r2SCAN+D3(BJ)-ATM run on C10H12Br2CuN4O2 [P-1], at 1 GPa finished: cell volume per atom = 10.0 Å³ per atom; vs observed: C10H12Br2CuN4O2 (P-1) at ambient pressure: volume 10.84 Å³/atom (123 K, diffraction)
DFT-PBEsol run on YZnIn [Imm2] finished: cell volume per atom = 21.9 Å³ per atom
LDA+SOC run on ZrVMoGa4 [I-4m2] finished: cell volume per atom = 15.0 Å³ per atom
DFT-r2SCAN run on RuRh2In3 [I4/mmm] finished: cell volume per atom = 16.5 Å³ per atom
DFT-PBEsol run on MnPtPdSn [F-43m], at 4 GPa finished: cell volume per atom = 15.6 Å³ per atom
BEEF-vdW run on Al4NPAs2 [P-4m2] finished: cell volume per atom = 18.9 Å³ per atom
PET-OMat-S+D3(BJ) (machine-learned potential) run on C10H10Cl2CdN6O2 [P-1], -1.2% biaxial strain in the (001) plane finished: cell volume per atom = 10.5 Å³ per atom
r2SCAN+D3(BJ)-ATM run on CO2 [Pbcn], at 3 GPa finished: cell volume per atom = 11.9 Å³ per atom; vs observed: CO2 (Pa-3) at ambient pressure: volume 14.82 Å³/atom (150 K, diffraction)
DFT-PBEsol run on Ag2SnGeTe4 [Fmm2] finished: cell volume per atom = 31.3 Å³ per atom
HSE06+D3 run on C12H12N2S2 [P-1] finished: cell volume per atom = 10.4 Å³ per atom
MACE-MPA-0 (machine-learned potential) run on Zn7S5SeTe [R3m] finished: cell volume per atom = 18.0 Å³ per atom
SevenNet-l3i5 (machine-learned potential) run on Mn3AlB4 [Pmmm], +1% biaxial strain in the (001) plane (remark: doubtful: it relaxed to a cell whose proportions differ from the given one's by over 8%) finished: cell volume per atom = 8.7 Å³ per atom
rev-vdW-DF2 run on MgCN2 [R-3m], -1% uniaxial strain along [0001] finished: cell volume per atom = 10.8 Å³ per atom
DFT-HSE06 run on AuAlTi2O6 [P4/mmm] finished: cell volume per atom = 10.9 Å³ per atom
DFT-r2SCAN run on CoCuAl2 [P4/mmm] finished: cell volume per atom = 12.1 Å³ per atom
DFT-r2SCAN run on Hf4Pd2AgAu5 [I4mm], I4mm order with 10% unlike pairs finished: cell volume per atom = 17.8 Å³ per atom
r2SCAN+rVV10 run on NbCoCu4 [F-43m], +3% biaxial strain in the (001) plane finished: cell volume per atom = 12.6 Å³ per atom
DFT-PBEsol run on Sr4Ru2CoNiSi4 [P1] finished: cell volume per atom = 22.9 Å³ per atom
DFT-PBEsol run on Ga3AlN2As2 [Pm], -2% biaxial strain in the (001) plane finished: cell volume per atom = 15.7 Å³ per atom
DFT-r2SCAN run on Ba3Mg3In2Ga [P-62m] finished: cell volume per atom = 32.7 Å³ per atom
rev-vdW-DF2 run on OF2 [Fm-3m] finished: cell volume per atom = 9.9 Å³ per atom
MACE-MPA-0+D3(BJ) (machine-learned potential) run on C22H25Br2NO2S2Si [P-1] finished: cell volume per atom = 11.8 Å³ per atom; vs observed: volume 11.69 Å³/atom (293 K, diffraction)
DFT-HSE06 run on In2TiF6 [P-3m1] finished: cell volume per atom = 16.9 Å³ per atom
DFT-r2SCAN run on SrMgAl4 [P6/mmm] finished: cell volume per atom = 22.4 Å³ per atom
MACE-MPA-0 (machine-learned potential) run on InGa4Al2Sb7 [R3m] finished: cell volume per atom = 30.7 Å³ per atom
MACE-MPA-0 (machine-learned potential) run on Rb2K2AgAuP2 [Pm] finished: cell volume per atom = 30.1 Å³ per atom
DFT-r2SCAN run on Ti3Ni4 [R-3], at 6 GPa finished: cell volume per atom = 12.5 Å³ per atom; vs observed: Ti3Ni4 (R-3) at ambient pressure: volume 13.03 Å³/atom (293 K, diffraction)
PET-OMAD-S (machine-learned potential) run on Pb2CSn [Ama2], +1.5% biaxial strain in the (001) plane finished: cell volume per atom = 26.2 Å³ per atom
PET-OMAD-S (machine-learned potential) run on V2MoO8 [C2/m], at 4 GPa finished: cell volume per atom = 12.1 Å³ per atom; vs observed: V2MoO8 (Cmm2) at ambient pressure: volume 13.18 Å³/atom (diffraction)
DFT (LDA) run on BaMnAl6 [P4/mmm] finished: cell volume per atom = 19.5 Å³ per atom
DFT-PBEsol run on La4TiTeSe2 [I4/mmm] finished: cell volume per atom = 29.3 Å³ per atom
vdW-DF-C09 run on AgGaGeSe4 [I-4] finished: cell volume per atom = 25.3 Å³ per atom